## Cs2Pt3S4 in Fmmm, Cl substituting for S, 1 in 16
HISS results
theoretical energy separation between the highest filled and lowest empty states: 1.139 eV
total spin moment ms of the cell: 1 μB
largest single-site spin moment (m_max): 0.215 μB

## TlCsTeSe2(010) surface in C2/m, no. 12, 8.1 Å film
HSE06 results
theoretical minimum direct energy gap: 0.633 eV

## Co2Mn2SiGe(11-20) surface in P-6m2, no. 187, 4.0 Å film
PBEsol results
net magnetization: 1.18 μB per atom

## La5Ni2Sb in Fmmm, Si substituting for Sb, 1 in 4
PBEsol results
energy of substitution: 0.89 eV

## InBr2 in Pnna, no. 52, substitutional Ga impurity at the In site (4-fold site), 1 in 16
MACE-MPA-0 (machine-learned potential) results
energy of substitution: -0.19 eV

## Y2HfGa2 in P4/mbm
PBEsol results
c44: 66.94 GPa
Poisson's ratio (Voigt–Reuss–Hill average): 0.235
longitudinal sound speed in the polycrystalline material: 4.609 km s⁻¹
polycrystalline shear wave velocity: 2.714 km s⁻¹
Debye temperature derived from elastic moduli: 317.2 K

## Pt3PdTe5Se3 in R3, no. 146
LDA results
remark: doubtful: differences from other cells or methods may come from unequal k-meshes, smearings or other settings
Hill shear modulus: 34.11 GPa
Young's modulus (Voigt–Reuss–Hill average): 93.18 GPa

## Sn3La4 in I-43d, no. 220, neutral C interstitial, 28-atom cell, Sn-rich
r2SCAN results
ΔEf: 1.62 eV

## YbPdPb in P-62m
r2SCAN results
remark: doubtful
a-axis lattice constant: 7.897 Å

## Al2Ga3InN6 in C2, no. 5
HSE06 results
minimum atomic pair distance r_min: 1.883 Å

## MgKRbH4(100) surface in I4mm, no. 107, 10.1 Å film
sX-LDA results
ionization potential (IP): 3.98 eV

## Ta3In in P4/mmm
PBEsol results
Debye temperature derived from elastic moduli: 292.6 K

## NiCo3 in I4/mmm, no. 139
r2SCAN results
bulk modulus B0: 217 GPa

## Ti2NbC3 in P-3m1, no. 164, neutral Ti vacancy, 24-atom cell
PBEsol results
density of electronic states g(E) within roughly 0.4 eV on either side of the Fermi level: 0.317 states/eV per atom

## Al2Zn9Y3 in C2/m, no. 12, neutral Y vacancy (17-fold site), 28-atom cell, from the pure elements
PET-MAD-S 1.6 (machine-learned potential) results
ΔEf: 3.40 eV

## GaCuZr in F-43m, no. 216
PET-OMAD-S (machine-learned potential) results
longitudinal sound speed in the polycrystalline material: 5.132 km s⁻¹
polycrystalline shear wave velocity: 2.792 km s⁻¹
Debye temperature derived from elastic moduli: 358.9 K

## Al5NiCo2Ru2(010) surface in Amm2, no. 38, 8.1 Å film
PBEsol results
work function φ: 4.85 eV

## BiZr2O2(101) surface in I4/mmm, no. 139, 10.6 Å film
SevenNet-l3i5 (machine-learned potential) results
surface energy σ: 0.83 J/m2

## Cu2HgGeS2Te2 in Fmm2, (110) surface, 5.8 Å film
SG4 results
ionization potential (IP): 5.40 eV

## ordered Si1.5Ge0.5C in P1, no. 1, substitutional P impurity at the Si site (site 1 of 6), 1 in 12
PBEsol results
density of electronic states g(E) within roughly 0.4 eV on either side of the Fermi level: 0.176 states/eV per atom

## SnSSe(110) surface in F-43m, no. 216, 9.4 Å film
HSE06 results
theoretical bandgap energy: 1.33 eV
experiment: SnSSe (alloy, P-3m1): band gap = 1.59 eV (nanostructure, diffuse reflectance)

## YScN2 in C2, P substituting for N (site 1 of 3), 1 in 24
rev-vdW-DF2 results
remark: doubtful: it includes the strain energy of another functional's geometry
energy of substitution: 2.65 eV

## Ti2Co in I4/mmm, (100) surface, 11.8 Å film
PBEsol+SOC results
net magnetization: 0.16 μB per atom

## YAP (AlYO3), (001) facet, 10.3 Å film
PBEsol results
ionization potential (IP): 6.07 eV

## Pd3La3Cd2Li in Amm2, no. 38
PET-OMAD-S (machine-learned potential) results
atomic volume: 22.6 A^3/atom

## RhTi2 in I4/mmm, no. 139, substitutional Sb impurity at the Ti site, 5.56% Sb
PBEsol results
density of electronic states g(E) within roughly 0.4 eV on either side of the Fermi level: 0.659 states/eV per atom

## La4SnSbSe2 in P2/m, neutral Sb-on-Se antisite (site 1 of 2), 32-atom cell, from the pure elements
SevenNet-l3i5 (machine-learned potential) results
ΔEf: 1.66 eV

## Al3Au2IrZrHf2(010) surface in Amm2, no. 38, 11.6 Å film
PBEsol results
density of electronic states g(E) within roughly 0.2 eV on either side of the Fermi level: 0.558 states/eV per atom

## alpha-VSr2O4 in I4/mmm, no. 139
PBEsol results
net magnetization: 0.12 μB per atom

## AlZn2Sr4Si5 in P-6m2, no. 187, neutral Sr self-interstitial, 36-atom cell, from the pure elements
PBEsol results
ΔEf: 2.07 eV

## HgCd3S2Te2 in R3m, no. 160, substitutional P impurity at the S site (next to 4 Cd), 1 in 8
HSE06 results
theoretical largest eigenvalue gap in the neighborhood of the Fermi level: 0.687 eV
theoretical energy separation between the highest filled and lowest empty states: 0.000 eV

## Y2IrPd3Ga4 in P-4m2, Al substituting for Ga (site 2 of 3), 1 in 12
HSE06 results
density of electronic states g(E) within roughly 0.4 eV on either side of the Fermi level: 0.442 states/eV per atom